Q: What does HSEsol give for BiAsTeSe₂ in R3m?
A: The volume is 27 Å³/atom.

Task: estimate the HSE06 result for LiCrSnO4 in Imma.
Answer: volume 11 Å³/atom

Task: estimate the r²SCAN result for GaAuMg in P6̄2m.
Answer: volume 18 Å³/atom
Measurements on it find a volume of 17.62 Å³/atom (296 K, diffraction).

Q: What does HSE06 give for In₄Sb₃P in Pmm2?
A: The volume is 32 Å³/atom.

Task: estimate the r²SCAN result for SnZnNd in P6₃/mmc.
Answer: volume 25 Å³/atom

Task: estimate the r²SCAN result for Sc2HfN3 in P-3m1.
Answer: volume 11 Å³/atom

Q: What does r²SCAN give for SnCd₂SiP₄ in I4̄?
A: The volume is 23 Å³/atom.

Task: estimate the rev-vdW-DF2 result for BiSr₂ in I4/mmm.
Answer: volume 38 Å³/atom
In the lab, it shows a volume of 36.98 Å³/atom (diffraction).

Task: estimate the r²SCAN result for Sr₄Ba₃O₇ in R3̄m.
Answer: volume 19 Å³/atom

Task: estimate the r²SCAN result for Ta₅Sr₃O₁₅ in P4/mbm.
Answer: volume 13 Å³/atom

Task: estimate the r²SCAN result for CuRbO₂ in Cmcm.
Answer: volume 19 Å³/atom
In experiments on CuRbO2 (Cmcm), the volume is 19.50 Å³/atom (diffraction).

Q: What does r²SCAN give for NbTa₂Ti₂C₅ in R3m?
A: The volume is 11 Å³/atom.

Task: estimate the r²SCAN result for Hf3CoN in Cmcm.
Answer: volume 15 Å³/atom

Q: What does r²SCAN give for Pt₅Mn₃ in Cmmm?
A: The volume is 15 Å³/atom.

Task: estimate the r²SCAN result for AcSi in Pnma.
Answer: volume 29 Å³/atom

Q: What does r²SCAN give for L21 InAg₂Gd?
A: The volume is 21 Å³/atom.
In the lab, InAg2Gd (Fm-3m) shows a volume of 21.12 Å³/atom (diffraction).

Q: What does r²SCAN give for Sc₂YO₄ in Pm?
A: The volume is 12 Å³/atom.

Q: What does OFR2 give for PaCo3 in Pm-3m?
A: The volume is 13 Å³/atom.

Task: estimate the r²SCAN+rVV10 result for K₃TeCl in Pnma.
Answer: volume 38 Å³/atom

Q: What does r²SCAN+U give for MoInF₆ in R3̄?
A: The volume is 14 Å³/atom.

Task: estimate the r²SCAN+rVV10 result for ZnMg₂Te₃ in Cmc2₁.
Answer: volume 32 Å³/atom

Task: estimate the r²SCAN result for filled skutterudite CeFe4P12 in Im-3.
Answer: volume 14 Å³/atom

Q: What does r²SCAN give for Ba4N2HBr in R-3m?
A: The volume is 27 Å³/atom.

Q: What does r²SCAN give for KPO₂F₂ in Pnma?
A: The volume is 15 Å³/atom.
As measured, it has a volume of 15.87 Å³/atom (diffraction).

Q: What does r²SCAN give for Rb₃OCl in Pnma?
A: The volume is 30 Å³/atom.

Task: estimate the r²SCAN result for Ga₂CoHf in I4mm.
Answer: volume 15 Å³/atom
When it is measured, the volume is 15.17 Å³/atom (diffraction).

Task: estimate the r²SCAN result for InAu₂Ag₂ in C2/c.
Answer: volume 18 Å³/atom

Q: What does r²SCAN give for Sc₂LiO₃ in Cmmm?
A: The volume is 10 Å³/atom.

Task: estimate the r²SCAN result for Ti₃CBi in Cmcm.
Answer: volume 16 Å³/atom

Q: What does r²SCAN give for Mg3In in P63/mmc?
A: The volume is 22 Å³/atom.

Task: estimate the r²SCAN result for Ca2H3Br in P-3m1.
Answer: volume 15 Å³/atom

Q: What does r²SCAN give for IrTi₃O in Cmcm?
A: The volume is 13 Å³/atom.